1. InGaSeTe (R3m): PBEsol+D3(BJ) (remark: without LO-TO splitting) top optical phonon 261 cm⁻¹
2. WC-type MoN (P-6m2), (0001) biaxial strain, ε = +0.8%: PET-MAD-S 1.6 (machine-learned potential) (remark: without LO-TO splitting) top optical phonon 393 cm⁻¹
3. intermetallic PtCu (P4/mmm), under 12 GPa pressure: PET-OMat-S (machine-learned potential) (remark: without LO-TO splitting) top optical phonon 253 cm⁻¹
4. CsCl-type RuTi: PBEsol (remark: without LO-TO splitting) top optical phonon 230 cm⁻¹
5. copper bromide CuBr (P4/nmm), lattice parameters set to CuI values: PET-MAD-S 1.6+D3(BJ) (machine-learned potential) (remark: without LO-TO splitting) top optical phonon 149 cm⁻¹ [measured: unstrained CuBr (F-43m): highest zone-centre phonon = 135 cm⁻¹ (77 K, inelastic neutron scattering)]
6. tungsten oxide WO3 (P4/nmm), (001) biaxial strain, ε = +1.5%: PET-OMat-S (machine-learned potential) (remark: doubtful: the result may have an error that comes from the set-up or the analysis; without LO-TO splitting) top optical phonon 660 cm⁻¹
7. strontium zirconium tin oxide Sr2ZrSnO6 (I4/m), under uniaxial strain of +0.8% in the [001] direction: PBEsol (remark: without LO-TO splitting) top optical phonon 770 cm⁻¹
8. platinum palladium silicide PtPdSi2 (P21/m), (010) biaxial strain, ε = -2%: PBEsol (remark: without LO-TO splitting) top optical phonon 400 cm⁻¹
9. Y2AuCuSb4 (P-4m2): PET-MAD-S 1.6 (machine-learned potential) (remark: without LO-TO splitting) top optical phonon 163 cm⁻¹
10. intermetallic Ir2GaSn (P-6m2): PET-OMAD-S (machine-learned potential) (remark: without LO-TO splitting) top optical phonon 193 cm⁻¹
11. L10 PdPt, (001) biaxial strain, ε = +0.75%: PBE (remark: without LO-TO splitting) top optical phonon 199 cm⁻¹
12. magnesium cadmium zinc sulfide Mg2CdZnS4 (Cm): PBEsol (remark: without LO-TO splitting) top optical phonon 359 cm⁻¹